Computed values

When unstrained BaNi2As2 (I4/mmm) is measured, the band gap is 0 eV (metallic, no gap). DFT (PBEsol) gives ThCr2Si2-type BaNi₂As₂ (+0.75% biaxial strain in the (001) plane) a calculated Eg of 0.00 eV.
DFT (PBE) gives TaV4N5 [P-6m2] a calculated Eg of 0.00 eV.
HSE06@PBE gives PI₃ [P6₃] a calculated Eg of 2.76 eV.
PBE+D3(BJ) predicts that Al₂AsP [P4̄m2] (+1.5% uniaxial strain along [001]) has a calculated Eg of 1.15 eV.